Calculated properties

When Nb₄C₂SeSTe₂ (space group Cm) ((100) in-plane biaxial strain of +0.5%) is calculated with r²SCAN+D3(BJ), the cell volume per atom is 18 Å3/atom.
When In3GaP3As (space group Amm2) is calculated with HISS+SOC, the calculated minimum direct band gap is 1.604 eV.
We ran DFT-PBEsol on strontium sulfate (space group I4₁/amd) (remark: without LO-TO splitting) and found that its highest optical phonon frequency at Γ is 1090 cm-1. As measured, SrSO4 (Pnma) has a highest zone-centre phonon of 1190 cm⁻¹ (295 K, Raman spectroscopy).
We ran DFT (r2SCAN) on ZnAgSb (space group P4/nmm) and found that its cell volume per atom is 21 Å3/atom.
When LaNiAgGa (space group R3m) is calculated with DFT (r2SCAN), the E_form is -0.4 eV per atom.
We ran r²SCAN+SOC on BeMgZn2Te4 (space group P-42m) and found that its cell volume per atom is 28 Å3/atom.
When Ga2Te2S (space group Cc) is calculated with DFT-PBEsol, the one-third of the trace of the high-frequency dielectric tensor is 8.087 and the isotropically averaged refractive index n(λ → ∞) is 2.844.
When W₂VSi₂ (space group P4/mbm) is calculated with r²SCAN+SOC, the average DOS within approximately ±0.2 eV of the Fermi level is 0.732 states/eV per atom.
We ran DFT-PBEsol on Sc₂In₂O (space group R3̄m) and found that its resistivity ρ at 300 K is 17 micro-ohm cm.
We ran DFT-PBEsol on Pt₂CuGa (space group Cmmm) and found that its Poisson's ratio (Voigt–Reuss–Hill average) is 0.352, its polycrystalline longitudinal elastic wave velocity vl is 4.463 km/s, its transverse sound velocity vt of the polycrystalline aggregate is 2.133 km/s and its Debye temperature ΘD from the average sound velocity is 297.7 K.
We ran DFT (r2SCAN) on Al₄GeO₈ (space group C2/m) (uniaxial [100] strain of -1%) and found that its longest center-to-vertex distance in the Al coordination polyhedron is 1.981 Å and its mean transverse normal strain is 0.250 %.
When Mg2BrI3 (space group Pm) is calculated with DFT (LDA), the E_form is -1.5 eV per atom.
When Th₄N₄ClF₃ (space group Cm) is calculated with DFT-PBEsol, the total (electronic + ionic) dielectric constant is 15.
When MgAlSiN₃ (space group P2₁) is calculated with evGW0@r²SCAN, the calculated minimum direct band gap is 6.542 eV.
We ran DFT (LDA) on La2TlTe (space group Cmcm) (remark: doubtful: it includes the strain energy of another functional's geometry) and found that its E_form is -1.0 eV per atom.
We ran DFT (r2SCAN) on CdZn3S3Te (space group P3m1) (+1.5% uniaxial strain along [1-100]) (remark: without LO-TO splitting) and found that its highest optical phonon frequency at Γ is 331 cm-1.
We ran SevenNet-0 (machine-learned potential) on SnAu₂Sb (space group Pm) and found that its VRH shear modulus G is 8.30 GPa, its VRH Young's modulus is 24.01 GPa, its Poisson's ratio (Voigt–Reuss–Hill average) is 0.446, its polycrystalline longitudinal elastic wave velocity vl is 2.740 km/s, its transverse sound velocity vt of the polycrystalline aggregate is 0.854 km/s and its Debye temperature ΘD from the average sound velocity is 101.6 K.
We ran DFT-PBEsol on SiGe (space group Imm2) ((001) in-plane biaxial strain of -0.8%) (remark: without LO-TO splitting) and found that its highest optical phonon frequency at Γ is 467 cm-1. As measured, Si0.5Ge0.5 (diamond-type random alloy, Fd-3m) has a highest zone-centre phonon of 490 cm⁻¹ (film, 300 K, Raman scattering).
When LaPdGaSi (space group R3m) is calculated with PET-OMAD-S (machine-learned potential), the bulk elastic modulus is 94 GPa.
We ran PET-OMAD-S (machine-learned potential) on CsTlCu₂Br₃Cl (space group P1) and found that its cell volume per atom is 33 Å3/atom.
We ran DFT (r2SCAN) on RbOsF₆ (space group R3̄) (using the KOsF₆ cell parameters) (remark: without LO-TO splitting) and found that its highest optical phonon frequency at Γ is 684 cm-1.
We ran DFT (r2SCAN) on BeCd₃Te₄ (space group I4̄2m) and found that its cell volume per atom is 32 Å3/atom.
We ran hybrid DFT (HSE06) on Ge₄S₂SeTe (space group C2/m) and found that its E_form is -0.1 eV per atom.
When Mn₂CoZn (space group P4mm) ((100) in-plane biaxial strain of -0.75%) is calculated with DFT (r2SCAN), the average DOS within approximately ±0.2 eV of the Fermi level is 0.761 states/eV per atom, the average band velocity magnitude at EF is 2.637 10⁵ m/s, the spin polarization near the Fermi level is -50.49 %, the maximum atom-resolved spin moment is 3.940 μB, the strain energy is 0.631 meV atom⁻¹ and the ⟨σ∥⟩ (tension positive) is -0.935 GPa.